Simulation summary

formula & space group & case & functional & result & measured \\
\hline
CdI2Sb2 & R-3m, rhombohedral & temperature: 900, bands: hse06, carriers: electrons, doping: 19 & phonons at Γ and the response to a field (r²SCAN+D4) & static dielectric constant εs (AMSET input) 10.6; effective POP energy 13 meV & - \\
BiRbSr & Pnma, orthorhombic & - & r2SCAN meta-GGA & B0 19 GPa & - \\
GaInTe4Tl2 & C2/c, monoclinic & - & HSE06 hybrid DFT & calculated direct band gap 1.08 eV & GaInTe4Tl2 (alloy, I4/mcm): band gap = 0.85 eV (thermal gap from resistivity and Hall carrier density) \\
Lu2CuMnO6 & P21/c & - & r²SCAN+U with independent particles and r²SCAN+U's gap & polarization-dependent absorption edge shift 0.39 eV; high-frequency dielectric constant ε∞ in the independent-particle approximation 6.43; optical absorption coefficient α at 589 nm 4.58 per μm; photovoltaic efficiency limit for an absorber thickness of 50 nm 10.6 % & - \\